| Compound | Symmetry | Case | Theory | Remark | Result | lab value |
|---|---|---|---|---|---|---|
| 211 MAX phase V2AlC | - | Ge_C, 1 of 8 replaced | PBEsol | - | substitution energy 4.9 eV | - |
| SrHfB2C2(11-20) slab | P-3m1, No. 164 | 8.9 Å thick | LDA | doubtful: it includes the strain energy of another functional's geometry | surface energy 1.8 J/m² | - |
| Sc2Al4As5Se | C2, No. 5 | - | SOGGA | - | density of states within about 0.4 eV of the Fermi level 0.214 states/eV per atom; energy of mixing from Sc6As5Se and Al6As5Se in the C2/m structure 84.79 meV/atom | - |
| Bi3Se4 | R-3m | I substituting for Se (6-fold site), 1 in 16 | HISS | - | density of states within about 0.4 eV of the Fermi level 0.363 states/eV per atom | - |
| Ti2SnN | P6_3/mmc, No. 194 | - | PET-OMAD-S (machine-learned potential) | - | shear modulus (Hill average) 62.85 GPa; Young's modulus (Hill average) 164.0 GPa; elastic constant C11 212.9 GPa; elastic constant C12 86.90 GPa; elastic constant C13 114.9 GPa; elastic constant C33 202.8 GPa | - |
| Cu2CdGeS4 | I-42m, No. 121 | - | r2SCAN | - | volume 20 Å³ per atom | Cu2CdGeS4 (Pmn21): volume 19.85 Å³/atom (diffraction) |
| Sc4CoSb | C2/c, No. 15 | neutral Sc_Sb, 24-atom cell, chemical potentials of the pure elements | LDA | doubtful: it includes the strain energy of another functional's geometry | formation energy 3.2 eV | - |
| SrNb2V2O11 | Cm | Ta substituting for V (site 1 of 2), 1 in 4 | PBEsol | - | substitution energy -0.7 eV | - |
| Sc2Se3 | R-3, No. 148 | Hf_Sc (site 3 of 3), 1 of 16 replaced | PBEsol | doubtful: the k-mesh, or the interpolation on it, may be too coarse | net spin moment of the cell 0.444 μB; largest spin moment on one atom 0.052 μB | - |
| CoNiCu4 | Cm, No. 8 | - | r2SCAN | - | density of states within about 0.2 eV of the Fermi level 0.581 states/eV per atom; spin polarisation near the Fermi level -37.92 %; largest spin moment on one atom 1.950 μB | - |
| NaCaClBr2 | Cmcm, No. 63 | - | HSE06+SOC | - | calculated widest gap near the Fermi level 5.393 eV; calculated gap between filled and empty levels 5.393 eV | - |
| InGa2BP4 | Amm2, No. 38 | - | PBEsol | - | bulk modulus 86 GPa | - |
| ordered Mo1.5W1.5Si | R32, No. 155 | - | r2SCAN | - | formation energy -0.2 eV per atom | - |
| CrZn6 | I4/mmm | In substituting for Zn (site 1 of 2), 1 in 24 | PBEsol | - | density of states within about 0.4 eV of the Fermi level 0.423 states/eV per atom; spin polarisation near the Fermi level -6.81 %; net spin moment of the cell 0.412 μB; largest spin moment on one atom 1.299 μB | - |
| Ga3Al3P4As2 | Cm, No. 8 | neutral Ga_As (site 2 of 2), 36-atom cell, chemical potentials of the pure elements | optB88-vdW | doubtful: it includes the strain energy of another functional's geometry | formation energy 2.5 eV | - |
| Hf3Zr2N5 | Cm | - | r2SCAN | - | density of states within about 0.4 eV of the Fermi level 0.314 states/eV per atom | - |
| Rb2HOBr(010) slab | P2_1/m, No. 11 | 11.0 Å thick | LDA | - | electron affinity 1.9 eV | - |
| 1T-NbS2 | P-3m1 | - | rVV10 | - | bulk modulus 47 GPa | NbS2 (phase not stated): bulk modulus 57 GPa |
| RbScO2 | I-42d, No. 122 | - | PBEsol | - | bulk modulus 49 GPa | - |
| MgCu2GeSe4 | I-42m, No. 121 | neutral V_Cu, 32-atom cell, chemical potentials of the pure elements | r2SCAN | - | formation energy 0.5 eV | - |
| Sc6NiGa5(010) slab | Cmmm, No. 65 | 6.9 Å thick | PBEsol | - | surface energy 1.3 J/m² | - |
| NaO(110) slab | Cmce, No. 64 | 10.7 Å thick | r2SCAN | - | surface energy 0.6 J/m² | - |
| Ir3Co2(10-11) slab | R-3m, No. 166 | 6.9 Å thick | PBEsol | - | magnetic moment 0.7 μB per atom | - |
| YTiIr2Al | I-4m2 | (100) surface, 6.0 Å film | r2SCAN | - | density of states within about 0.2 eV of the Fermi level 0.486 states/eV per atom | - |
| Sr8Cu7Pd | Amm2, No. 38 | closely spaced dopants | PBEsol | doubtful | interaction energy of the pair (negative for attraction) 0.179 eV | - |
| ReO2F3 | P21/c | N substituting for O (site 2 of 2), 1 in 16 | r2SCAN+rVV10 | - | net spin moment of the cell 1 μB; largest spin moment on one atom 0.519 μB | - |
| NiVO4(001) slab | C2/m, No. 12 | 6.0 Å thick | r2SCAN | - | largest spin moment on one atom 0.940 μB | - |
| La3HfBi5 | P6_3/mcm, No. 193 | Pb_Bi (7-fold site), doped with 10% lead | AM05 | - | density of states within about 0.4 eV of the Fermi level 0.404 states/eV per atom | - |
| TiTaSb | I4/mmm | (100) surface, 8.0 Å film | r2SCAN | - | work function 4.3 eV | - |
| Fe2Co2Ge(0001) slab | R-3m, No. 166 | 4.1 Å thick | PBEsol | - | density of states within about 0.2 eV of the Fermi level 0.659 states/eV per atom; spin polarisation near the Fermi level 7.76 %; largest spin moment on one atom 2.910 μB | - |
| BaIrAs2 | Cmcm | - | r2SCAN+D3(BJ) | - | volume 23 Å³ per atom | - |
| GeSiN2O | Pmm2 | - | r2SCAN+D3(BJ)-ATM | - | calculated widest gap near the Fermi level 4.421 eV; calculated gap between filled and empty levels 4.421 eV | - |